{"formula": "BeAg2I4", "sg": "I-42m, no. 121", "xc": "PBEsol", "elastic Debye temperature [K]": 120.6}
{"formula": "SnGe5N8", "sg": "F-43m, no. 216", "case": "+1.6% biaxial strain in the (001) plane, other dimensions held", "xc": "r2SCAN+SOC", "energy relative to the unstrained cell [meV/atom]": 8.324, "mean in-plane stress, positive in tension [GPa]": 7.646}
{"formula": "HfSnPtSe6", "sg": "Cm, no. 8", "xc": "GW (G0W0@HSE06)", "calculated smallest direct gap [eV]": 1.874}
{"formula": "AgF2H", "sg": "P6_3/mmc, no. 194", "case": "+1.5% shear strain between [1-100] and [0001]", "xc": "PBEsol", "energy relative to the unstrained cell [meV/atom]": 0.035, "shear stress [GPa]": 0.055}
{"formula": "LaCuO3", "sg": "R-3c, no. 167", "xc": "MACE-MPA-0 (machine-learned potential)", "formation energy [eV/atom]": -2.17}
{"formula": "Ba2Sb2O5", "sg": "P2_1/c, no. 14", "xc": "MACE-MPA-0+D3(BJ) (machine-learned potential)", "volume [Å³/atom]": 17.9}
{"formula": "Ga4N3As", "sg": "P3m1, no. 156", "xc": "r2SCAN", "lowest optical phonon at the zone centre (negative if imaginary) [cm⁻¹]": 58.33}
{"formula": "B1 titanium carbide", "case": "+0.5% uniaxial strain along [110]", "xc": "WC", "calculated band gap [eV]": 0.00}
{"formula": "CoNiB2", "sg": "Amm2, no. 38", "case": "at 12 GPa", "xc": "PBEsol", "electron-phonon coupling constant λ": 0.334, "electrons' mean free path at 300 K [nm]": 6.689}
{"formula": "SrAg2S2", "sg": "I4/mmm, no. 139", "xc": "PBEsol", "remark": "doubtful", "mean electronic relative permittivity": 9.096, "long-wavelength refractive index (mean over directions)": 3.016}
{"formula": "Sc4LiCu", "sg": "Cmmm, no. 65", "xc": "PET-OMat-S (machine-learned potential)", "formation energy [eV/atom]": -0.01}
{"formula": "TaPd2P2", "sg": "P-3m1", "xc": "PBEsol", "density of states within about 0.2 eV of the Fermi level [states/eV per atom]": 0.469, "shear modulus (Hill average) [GPa]": 51.75, "Young's modulus (Hill average) [GPa]": 142.1, "elastic constant C11 [GPa]": 257.1, "elastic constant C12 [GPa]": 142.9, "elastic constant C13 [GPa]": 161.3}
{"formula": "Sn3Ge2Si3", "sg": "P3m1", "case": "at 2 GPa", "xc": "GFN1-xTB (tight binding)", "volume [Å³/atom]": 25.5}
{"formula": "Mg2LaZnP3", "sg": "P6_3/mmc, no. 194", "xc": "BEEF-vdW", "lowest optical phonon at the zone centre (negative if imaginary) [cm⁻¹]": -37.82}
{"formula": "B2Al4P5As", "sg": "P3m1, no. 156", "case": "+1.5% biaxial strain in the (0001) plane", "xc": "r2SCAN", "volume [Å³/atom]": 18.4}
{"formula": "MgHg2Zn5Te8", "sg": "P3m1, no. 156", "xc": "r2SCAN", "hole mass (harmonic mean over directions) [m_e]": 0.228}
{"formula": "TaNbIn", "sg": "I4mm, no. 107", "xc": "PBEsol", "remark": "without LO-TO splitting", "highest zone-center phonon [cm-1]": 200}
{"formula": "Ag3ZrF7", "sg": "Cm", "xc": "r2SCAN", "remark": "without LO-TO splitting", "highest zone-center phonon [cm-1]": 546}
{"formula": "KNa2SbO4", "sg": "I-42m, no. 121", "xc": "PBEsol+D3(BJ)", "calculated band gap [eV]": 2.61}
{"formula": "SrZnO2 (strontium zinc oxide)", "sg": "P4/mmm, no. 123", "xc": "MS-PBEl", "calculated band gap [eV]": 0.00, "experiment": "SrZnO2 (Pnma): band gap 3.95 eV (nanostructure, optical absorption edge)"}
{"formula": "cubic niobium-tin", "case": "-0.8% uniaxial strain along [001]", "xc": "r2SCAN+D3(BJ)-ATM", "volume [Å³/atom]": 18.4, "experiment": "unstrained Nb3Sn (Pm-3n): volume 18.42 Å³/atom (diffraction)"}
{"formula": "Sr2CuAgF8", "sg": "Fmmm, no. 69", "xc": "HSE06", "magnetic moment [μB/atom]": 0.17}
{"formula": "Sr3AlO", "sg": "Pm-3m, no. 221", "case": "on the lattice of Sr3InO", "xc": "r2SCAN", "mean distance to the nearest neighbour [Å]": 2.816, "mean distance from the Al site to its 12 nearest neighbours [Å]": 3.678}
{"formula": "Ta3NbV4Al4", "sg": "Pmm2, no. 25", "xc": "BEEF-vdW", "formation energy [eV/atom]": -0.22}